Computed values

When neutral V(Cu) (6-fold site) in barium yttrium copper oxide Ba₂YCu₃O₈ in P4/mmm (28-atom cell, from the pure elements) is calculated with MACE-MPA-0 (machine-learned potential), the ΔEf is 3.26 eV. When zinc-blende beryllium sulfide in F4̄3m is calculated with PET-OMat-S (machine-learned potential), the atomic volume is 14.5 Å3/atom. When neutral V(O) (site 1 of 3) in B-tantalum pentoxide (28-atom cell) is calculated with DFT-r2SCAN, the calculated max. energy gap near EF is 1.946 eV and the calculated HOMO-LUMO gap is 1.424 eV. When Ta2O5 (phase not stated) is measured, the band gap is 4.0 eV (n-type). When the (010) surface of W3GeSi5 in Fmm2 (13.8 Å film) is calculated with DFT-PBE, the mean NN distance is 2.558 Å, the extent of the slab's atomic coordinates along the surface normal is 11.70 Å and the shortest interatomic contact is 2.516 Å. We ran DFT-PBE on the (100) face of Mg-Ag compound MgAg₃ in I4/mmm (8.2 Å film) (remark: doubtful: it includes the strain energy of another functional's geometry) and found that its specific surface energy is 0.87 J m⁻². When Bi₂Sb₄Se₂Te₇ in Cm is calculated with PBE+D3(BJ), the average interlayer distance d is 9.901 Å. When PbAs₂O₆ in P3̄1m is calculated with TPSS (remark: doubtful: it includes the strain energy of another functional's geometry), the formation enthalpy is -1.30 eV atom⁻¹. We ran DFT-PBEsol on ScSi2NbO8 in I-4m2 and found that its calculated bandgap is 2.97 eV. We ran DFT-PBE on monoclinic zirconia and found that its atomic volume is 11.9 Å3/atom. Measurements on it find a volume of 11.73 Å³/atom (298 K, diffraction). When the (110) face of zinc germanate (Zn₂GeO₄) in I4̄2d (12.6 Å film) is calculated with HSE06@PBE, the electron affinity is 5.17 eV. When neutral V(O) (site 5 of 6) in magnesium zinc oxide MgZn₅O₆ in Cm (36-atom cell) is calculated with DFT-PBEsol, the average outward relaxation of the first-neighbor shell around the defect is -0.163 Å and the max. displacement of host atoms is 0.274 Å. We ran DFT-PBE on Ga substituting for Pb in PbCdF4 in R-3m (14.3% Ga) and found that its calculated max. energy gap near EF is 3.360 eV and its calculated HOMO-LUMO gap is 0.000 eV.